Simulation summary

Q: What does CHGNet 0.3.0 (machine-learned potential) give for TiWO5 (space group I4mm, no. 107)?
A: The volume is 17.7 Å³ per atom.

Task: estimate the LDA result for CaHfS3 (space group P3m1, no. 156).
Answer: volume 20.5 Å³ per atom

Task: estimate the r2SCAN result for fcc Cu.
Answer: volume 11.5 Å³ per atom
Experimentally, it has a volume of 11.81 Å³/atom (diffraction).

Task: estimate the PET-OMAD-S (machine-learned potential) result for Sn5Ge (space group F222) (-2% biaxial strain in the (001) plane).
Answer: volume 24.9 Å³ per atom

Task: estimate the LDA result for In3As2Sb (space group P1) (+2.25% biaxial strain in the (010) plane).
Answer: volume 30.5 Å³ per atom

Q: What does MACE-MPA-0 (machine-learned potential) give for TiF (space group P42/mmc, no. 131) (10 GPa) (remark: doubtful: it relaxed to a cell whose proportions differ from the given one's by over 8%)?
A: The volume is 12.1 Å³ per atom.

Q: What does LDA give for Pb2SSe (space group P4/nmm, no. 129)?
A: The volume is 26.8 Å³ per atom.

Task: estimate the LDA result for PbCd2SeTe2 (space group Imm2) (at 6 GPa).
Answer: volume 31.2 Å³ per atom

Q: What does r²SCAN+rVV10 give for Sr2ZrTiO6 (space group I4/m, no. 87) (4 GPa)?
A: The volume is 12.5 Å³ per atom.

Task: estimate the PBE result for LaBiFe2O6 (space group R3) (-2% biaxial strain in the (0001) plane).
Answer: volume 12.3 Å³ per atom

Task: estimate the optB88-vdW result for AlGaO3 (space group R3c).
Answer: volume 9.4 Å³ per atom

Task: estimate the PET-OMat-S (machine-learned potential) result for BaCaMg4As4 (space group P2/m).
Answer: volume 25.8 Å³ per atom

Task: estimate the PBE result for HfO2 (space group P3121, no. 152).
Answer: volume 25.1 Å³ per atom
In the lab, HfO2 (P21/c) shows a volume of 11.53 Å³/atom (diffraction).

Q: What does PBE give for rock-salt YN (space group Fm-3m) (-1.6% uniaxial strain along [110])?
A: The volume is 14.5 Å³ per atom.
In experiments on unstrained YN (Fm-3m), the volume is 14.50 Å³/atom (diffraction).

Task: estimate the PET-OMat-S (machine-learned potential) result for MgMnC2O6 (space group R-3, no. 148).
Answer: volume 10.2 Å³ per atom

Task: estimate the r2SCAN result for Pd5TlAs (space group P4/mmm, no. 123) (uniaxial [100] strain of -1%).
Answer: volume 16.5 Å³ per atom